Simulation summary

Calculations on Ti$_{4}$ScHf$_{3}$As$_{4}$ [I4mm] with DFT-PBEsol yield an average DOS within approximately ±0.4 eV of the Fermi level of 0.559 states/eV per atom, a G$_{VRH}$ of 82.63 GPa, an isotropic Young's modulus in the Voigt–Reuss–Hill (VRH) scheme of 208.6 GPa, an elastic modulus C$_{11}$ of 299.0 GPa, an elastic modulus C$_{12}$ of 50.09 GPa and an elastic modulus C$_{13}$ of 84.30 GPa. Experimentally, HgTe (F-43m) has a volume of 33.70 Å³/atom (diffraction). Calculations on HgTe [Pnma] with r2SCAN+D4 yield a volume per atom of 33.8 Å3/atom. With OFR2, we obtain for LiScO$_{2}$ [R$\bar{3}$m] a harmonic average of the effective mass of holes over crystal directions of 1.150 m_0. Calculations on GaAl$_{3}$Sc$_{4}$O$_{12}$ [P$\bar{1}$] with DFT-HSE06 yield a min. optical phonon freq. at Γ (imag. as negative) of 133.8 cm^-1. With DFT-PBEsol, we obtain for NdCsS$_{2}$ [P6$_{3}$/mmc] ((0001) in-plane biaxial strain of +3%) a largest atomic spin magnetic moment of 2.924 μ_B, an energy difference ΔE with respect to the unstrained lattice of 12.11 meV/atom and an average of the two in-plane principal stresses (tension taken as positive) of 2.207 GPa. Experiment gives Ti2Sn (P63/mmc) a volume of 17.81 Å³/atom (diffraction). Calculations on Ti2Sn [I4/mmm] with DFT (LDA) yield a volume per atom of 17.2 Å3/atom. With MACE-MPA-0 (machine-learned potential), we obtain for PbAl$_{4}$Co$_{5}$ [P4/mmm] a volume per atom of 12.8 Å3/atom. Calculations on RbFeF6 [R-3m] with DFT-HSE06 yield a heat of formation of -2.18 eV per atom. With DFT-r2SCAN, we obtain for alpha-Zn2V2O7 [C2/c] (-0.5% uniaxial strain along [001]) (remark: without LO-TO splitting) a highest Γ-point phonon frequency of 980 cm^-1. Calculations on B4 Ti1 Y1 [Immm] (lattice parameters set to YZrB4 values) with DFT-r2SCAN yield an average DOS within approximately ±0.2 eV of the Fermi level of 0.256 states/eV per atom, a direction-averaged ω$_{p}$ of 4.578 eV and a (ρλ)_avg over directions of 13.87 10⁻¹⁶ Ω m². With DFT-PBEsol, we obtain for BaCaBiTaO6 [Cm] a min. optical phonon freq. at Γ (imag. as negative) of -58.50 cm^-1, a one-third of the trace of the high-frequency dielectric tensor of 5.582 and a long-wavelength index of refraction (isotropic average) of 2.362. Calculations on HIrSSe [R3m] with MACE-MPA-0 (machine-learned potential) yield a G$_{VRH}$ of 17.77 GPa, an isotropic Young's modulus in the Voigt–Reuss–Hill (VRH) scheme of 47.02 GPa, an elastic modulus C$_{11}$ of 115.2 GPa, an elastic modulus C$_{12}$ of 40.13 GPa, an elastic modulus C$_{13}$ of 11.20 GPa and an elastic modulus C$_{33}$ of 66.72 GPa. With PBEsol0+SOC, we obtain for Cd5S2Se3 [R3m] a volume per atom of 26.5 Å3/atom. In experiments on MnCoNiSn (F-43m), the saturation moment per atom is 1.2 μB (5 K, magnetisation isotherm to 50 kOe). Calculations on quaternary Heusler MnCoNiSn [F-43m] with SCAN yield a magnetization M of 1.49 Bohr magnetons per atom. As measured, unstrained SnRb2Cl6 (Fm-3m) has an optical gap of 4.42 eV (powder, diffuse reflectance). Calculations on vacancy-ordered double perovskite SnRb$_{2}$Cl$_{6}$ ([001] axis strained uniaxially by -2%) with evGW0@r2SCAN yield a calculated band-gap energy of 5.72 eV. With vdW-DF3-opt1, we obtain for AlCo$_{3}$Y$_{2}$ [R$\bar{3}$m] an average DOS within approximately ±0.4 eV of the Fermi level of 1.095 states/eV per atom. Calculations on TaWSe3S [Pm] (-0.75% biaxial strain in the (001) plane) with r2SCAN+D3(BJ) yield a min. optical phonon freq. at Γ (imag. as negative) of 59.57 cm^-1. Calculations on ZnMg$_{3}$Se$_{4}$ [Amm2] ((010) in-plane biaxial strain of +1%) with DFT-r2SCAN (remark: without LO-TO splitting) yield a highest Γ-point phonon frequency of 310 cm^-1. Calculations on YCsSeTe [R3m] with DFT-r2SCAN yield a volume per atom of 36.2 Å3/atom. Calculations on WScMg$_{2}$S$_{3}$O$_{3}$ [P1] with r2SCAN+D3(BJ)-ATM (remark: doubtful: a missing or small moment may come from starting with too little spin, or none) yield an average DOS within approximately ±0.2 eV of the Fermi level of 0.318 states/eV per atom. Calculations on LaH$_{2}$Br [R$\bar{3}$m] (at 1.5 GPa) with HSE06+D3 (remark: without LO-TO splitting) yield a highest Γ-point phonon frequency of 1148 cm^-1. Calculations on Hg$_{4}$PbS$_{3}$Se$_{2}$ [C2/m] with PET-OMat-S (machine-learned potential) yield an incompressibility of 50 GPa. With DFT (LDA), we obtain for NbCa$_{2}$N$_{3}$ [C2/c] a calculated band-gap energy of 0.96 eV. With PET-OMAD-S (machine-learned potential), we obtain for BaKSeI [P4/mmm] a heat of formation of -1.71 eV per atom.